First-principles data

PBE run on cubic TiBaO₃, +2% uniaxial strain along [111] finished: electron effective mass = 0.60 m_e; vs observed: unstrained TiBaO3 (P4mm): electron mass = 6.5 m_e
LDA run on TiN finished: volume per atom = 9.1 A^3/atom; vs observed: volume = 9.49 Å³/atom (diffraction)
PBE run on HfZrSe4 in Pc finished: calculated minimum direct band gap = 0.944 eV
r2SCAN run on AuNi₂Mn in Pmm2 finished: net magnetization = 1.33 Bohr magnetons per atom
BLYP run on BiAs₃Se₂Te₄ in Imm2, on the lattice of BiSb3Se2Te4 finished: average DOS within approximately ±0.2 eV of the Fermi level = 0.513 states/eV per atom
PBEsol run on HfTiO4 in Pmn21, +1.5% uniaxial strain along [010] finished: E(ε) − E(0) = 0.795 meV per atom, tension-positive uniaxial stress = 0.990 GPa
HSE06 run on AlVO₃ in R-3, -4.5% biaxial strain in the (0001) plane finished: net magnetization = 0.40 Bohr magnetons per atom
PBE run on Cu2NiIn in F-43m finished: average DOS within approximately ±0.2 eV of the Fermi level = 0.434 states/eV per atom, mean magnitude of the group velocity on the Fermi surface = 8.066 10⁵ m/s, C11 = 125.7 GPa, C12 = 126.3 GPa, C44 = 68.52 GPa
r2SCAN run on HfSnO4 in R-3m finished: electron effective mass = 0.38 m_e
SevenNet-l3i5+D3(BJ) (machine-learned potential) run on LiScH₂F₂ in R3m (remark: without LO-TO splitting) finished: highest optical phonon frequency at Γ = 1378 cm⁻¹
LDA run on Na3NbSe4 in I-43m finished: harmonic mean of the directional hole effective masses = 0.568 m_e, G_Hill = 5.59 GPa, Young's modulus E in the Hill approximation = 15.74 GPa, C11 = 50.35 GPa, C12 = 17.01 GPa
PET-OMat-S (machine-learned potential) run on CoRuSi2 in P4mm finished: bulk elastic modulus = 198 GPa
r2SCAN run on Ca₂SrF₆ in P-3m1 finished: volume per atom = 14.3 A^3/atom
WC run on high quartz (SiO₂) (remark: doubtful: the result may have an error that comes from the set-up or the analysis) finished: electron effective mass = 1.47 m_e; vs observed: SiO2 (amorphous): electron mass = 0.5 m_e (film, tunnelling effective mass, thermally grown thin oxide, Fowler-Nordheim tunnelling)
HSE06@PBE run on ordered Cd₀.₅Mg₀.₅S in P3m1 finished: calculated band gap = 2.96 eV
PBE run on B2 AlRu in Pm-3m, at 12 GPa finished: average DOS within approximately ±0.2 eV of the Fermi level = 0.760 states/eV per atom, mean magnitude of the group velocity on the Fermi surface = 5.761 10⁵ m/s